First-principles data

According to DFT (r2SCAN), KLaF4 in P4/mmm has an energy of formation of -4.01 eV/atom.

According to r²SCAN+rVV10, LiTh2Te3 in R-3m has an energy of formation of -1.27 eV/atom.

According to r²SCAN+U, rhombohedral CoAl$_3$O$_6$ in R$\bar{3}$, No. 148 has an energy of formation of -2.83 eV/atom.

At the DFT (r2SCAN) level, tetragonal Ra$_2$BaTiO$_5$ in P4mm, No. 99 shows an energy of formation of -3.05 eV/atom.

At the DFT (r2SCAN) level, RaBaCuSi in Pmmn shows an energy of formation of -0.23 eV/atom.

At the r²SCAN+D4 level, α-molybdenum ditelluride shows an energy of formation of -0.31 eV/atom. Experiment gives MoTe2 (P21/m) a formation enthalpy of -84 kJ/mol (powder, 298.15 K, quoted from O'Hare and Hope).

According to DFT (r2SCAN), triclinic K$_{12}$VO$_3$(O$_2$)(PO$_4$)$_3$ in P1, No. 1 (NSP calculation) has an energy of formation of -2.29 eV/atom.

At the DFT (r2SCAN) level, orthorhombic Na$_3$VOS$_3$ in Cmc2$_1$, No. 36 shows an energy of formation of -1.57 eV/atom.

According to DFT (PBE), tetragonal ThRuSi in P4/nmm, No. 129 has an energy of formation of -0.80 eV/atom.

According to DFT (r2SCAN), tetragonal TiPd$_2$ in I4/mmm, No. 139 has an energy of formation of -0.65 eV/atom.

At the DFT (r2SCAN) level, trigonal LiZnGa$_9$TeO$_{18}$ in P3, No. 143 shows an energy of formation of -1.92 eV/atom.

According to DFT (PBE), TaTc in Pm-3m has an energy of formation of -0.49 eV/atom.